Simulation summary

formula; symmetry; method; remark; result; experiment
Ni2ZnS4; Fd-3m; r2SCAN; -; "largest site-resolved magnetic moment 0.88 μB; saturation magnetization 0.20 T; Fermi-level spin polarization magnitude 100 %; ferromagnetic stabilization energy relative to the lowest competing magnetic order 37 meV per magnetic atom"; -
Ru4MnHf5; P4/mmm; r2SCAN; the magnetic order is undecided; "largest site-resolved magnetic moment 0.21 μB; saturation magnetization 0.01 T; Fermi-level spin polarization magnitude 32 %; ferromagnetic stabilization energy relative to the lowest competing magnetic order 0.0 meV per magnetic atom"; -
ErCoGe; Pnma; r2SCAN; 4f moments left out; "largest site-resolved magnetic moment 1.21 μB; saturation magnetization 0.00 T; Fermi-level spin polarization magnitude 0.00 %; ferromagnetic stabilization energy relative to the lowest competing magnetic order -68 meV per magnetic atom"; -
monoclinic MnCuO2; -; r2SCAN; -; "largest site-resolved magnetic moment 3.26 μB; saturation magnetization 0.00 T; ferromagnetic stabilization energy relative to the lowest competing magnetic order -49 meV per magnetic atom"; ordered moment = 3.03 μB (for Mn, roughly, at 4 K, by neutron diffraction, on a powder)
Co4Mn3Ge; I4/mmm; r2SCAN; -; "largest site-resolved magnetic moment 3.08 μB; saturation magnetization 1.65 T; Fermi-level spin polarization magnitude 93 %; ferromagnetic stabilization energy relative to the lowest competing magnetic order 106 meV per magnetic atom"; -
FeK2F6; I4/mmm; r2SCAN+U; the magnetic order is undecided; "largest site-resolved magnetic moment 3.28 μB; saturation magnetization 0.34 T; ferromagnetic stabilization energy relative to the lowest competing magnetic order 0.5 meV per magnetic atom"; -
CrZn15Ge16P32; I-4; r2SCAN; the magnetic order is undecided; "largest site-resolved magnetic moment 3.12 μB; saturation magnetization 0.04 T"; -
Sc18MnY8N27; C2/m; r2SCANh; the magnetic order is undecided; "largest site-resolved magnetic moment 3.62 μB; saturation magnetization 0.07 T"; -
Fe5ZrSi3; P63/m; r2SCAN; the magnetic order is undecided; "largest site-resolved magnetic moment 2.70 μB; saturation magnetization 1.05 T; Fermi-level spin polarization magnitude 28 %; ferromagnetic stabilization energy relative to the lowest competing magnetic order 3 meV per magnetic atom"; -
Co7Ge8WTe8; P1; r2SCAN; the magnetic order is undecided; "largest site-resolved magnetic moment 0.93 μB; saturation magnetization 0.03 T; ferromagnetic stabilization energy relative to the lowest competing magnetic order 0.0 meV per magnetic atom"; -
Cu2CaO3; Pmmn; r2SCAN; -; "largest site-resolved magnetic moment 0.51 μB; saturation magnetization 0.00 T"; ordered moment = 0.2 μB (orthorhombic pseudo-ladder, single crystal, for Cu, neutron diffraction)
Cu3O4BF; P21/c; r2SCAN; -; "largest site-resolved magnetic moment 0.68 μB; saturation magnetization 0.00 T; ferromagnetic stabilization energy relative to the lowest competing magnetic order -15.6 meV per magnetic atom"; -
Ag32WY31; Im-3m; r2SCAN; the magnetic order is undecided; "largest site-resolved magnetic moment 2.03 μB; saturation magnetization 0.02 T; Fermi-level spin polarization magnitude 1 %; ferromagnetic stabilization energy relative to the lowest competing magnetic order 2 meV per magnetic atom"; -
VTaTi4; C2/m; r2SCAN; -; "largest site-resolved magnetic moment 1.97 μB; saturation magnetization 0.00 T; Fermi-level spin polarization magnitude 0.00 %; ferromagnetic stabilization energy relative to the lowest competing magnetic order -144 meV per magnetic atom"; -
Ti2RuIr; Fm-3m; r2SCAN+rVV10; the magnetic order is undecided; "largest site-resolved magnetic moment 0.07 μB; saturation magnetization 0.02 T; Fermi-level spin polarization magnitude 16 %; ferromagnetic stabilization energy relative to the lowest competing magnetic order 0.1 meV per magnetic atom"; -
Gd3SbO3; C2/m; r2SCAN; -; "largest site-resolved magnetic moment 6.86 μB; saturation magnetization 0.00 T; ferromagnetic stabilization energy relative to the lowest competing magnetic order -9 meV per magnetic atom"; -